First-principles data

At the PET-MAD-S 1.6 (machine-learned potential) level, hafnium niobium carbide (Hf3NbC4) (space group Pm-3m, cubic) (16 GPa) shows an average volume per atom of 11.4 Å³ per atom.
According to MACE-MPA-0 (machine-learned potential), zirconium tantalum carbide (ZrTa7C8) (space group I4/mmm, tetragonal) (-2.4% equibiaxial strain in (001)) has an average volume per atom of 11.0 Å³ per atom.
In the lab, unstrained LaAlO3 (Pm-3m) shows a volume of 11.11 Å³/atom (diffraction). According to SCAN, cubic perovskite LaAlO3 (+3% equibiaxial strain in (110)) has an average volume per atom of 11.3 Å³ per atom.
As measured, unstrained SnO (P4/nmm) has a volume of 17.48 Å³/atom (diffraction). According to optB88-vdW, alpha-SnO (-1.2% equibiaxial strain in (001)) has an average volume per atom of 18.9 Å³ per atom.
In the lab, Cs2CdSe2O6 (R-3m) shows a volume of 18.52 Å³/atom (298 K, diffraction). According to SevenNet-0+D3(BJ) (machine-learned potential), Cs2CdSe2O6 (space group R-3m, rhombohedral) has an average volume per atom of 18.9 Å³ per atom.
At the SevenNet-l3i5 (machine-learned potential) level, Ta4Ti2C3N3 (space group P-62m, hexagonal) shows an average volume per atom of 11.0 Å³ per atom.
At the PBE level, PbCaTi2O6 (space group I-42m) shows an average volume per atom of 12.0 Å³ per atom.
According to PBEsol, ordered Si0.5Ge0.5 (space group R3m, rhombohedral) (+0.5% equibiaxial strain in (11-20)) has an average volume per atom of 21.5 Å³ per atom.